Within HSE06@PBE, GaAlN2 (space group #156) (+2.25% biaxial strain in the (0001) plane) is found to have a calculated Eg of 3.66 eV.
Within PBE0, cubic InP (space group #216) is found to have a calculated Eg of 2.01 eV. In experiments on it, the band gap is 1.35 eV (300 K).
An isolated sheet of InS (+1.5% biaxial strain in its plane) was studied in PBEsol, where its calculated Eg equals 1.65 eV.
GeSiO4 (space group #65) was studied in GW (G0W0@PBE), where its calculated Eg equals 5.37 eV.
Ag5CuGaSn (space group Pmm2) (+1.5% uniaxial strain along [100]) was studied in PBEsol, where its calculated Eg equals 0.00 eV.
GaAlO3 (space group #155) (+1% biaxial strain in the (0001) plane) was studied in HSE06@PBE, where its calculated Eg equals 5.62 eV. Measurements on GaAlO3 (alloy, R-3c) find a band gap of 6.45 eV (film, XPS energy-loss onset).
Within PBE, NaLi3Ta2Nb2O12 (space group #8) is found to have a calculated Eg of 3.55 eV.
In4PAsSb2 (space group #39) was studied in PBE, where its calculated Eg equals 0.00 eV.
In4S3Te3 (space group C2/m) was studied in PBE, where its calculated Eg equals 0.00 eV.
Au3Cu3Sb2 (space group Pmm2) was studied in revPBE, where its calculated Eg equals 0.00 eV.
Ta4Nb4As3P5 (space group #6) (+1.6% uniaxial strain along [100], other dimensions held) was studied in PBE, where its calculated Eg equals 0.00 eV.
AuLi3 (space group #123) was studied in rSCAN, where its calculated Eg equals 0.00 eV.
Within PBE0@PBE, an isolated sheet of TlI is found to have a calculated Eg of 4.15 eV.
Within LDA, Al3NPAs (space group P3m1) (-2.4% uniaxial strain along [0001]) is found to have a calculated Eg of 0.00 eV.
Within PBE+D3, SrCaSn2O6 (space group Fm-3m) (at 2.5 GPa) is found to have a calculated Eg of 1.01 eV.
GeSi5 (space group #12) (+2% uniaxial strain along [010]) was studied in HSE06, where its calculated Eg equals 0.96 eV.